Calculated properties

Formula; Symmetry; Case; experiment; Theory; V/N [A^3/atom]
Pd4S; P-421c; -; -; HSE; 14.8
ZrS; P4/nmm; -1.6% biaxial strain parallel to (110); unstrained ZrS (P4/nmm): volume = 19.88 Å³/atom (diffraction); rSCAN; 17.4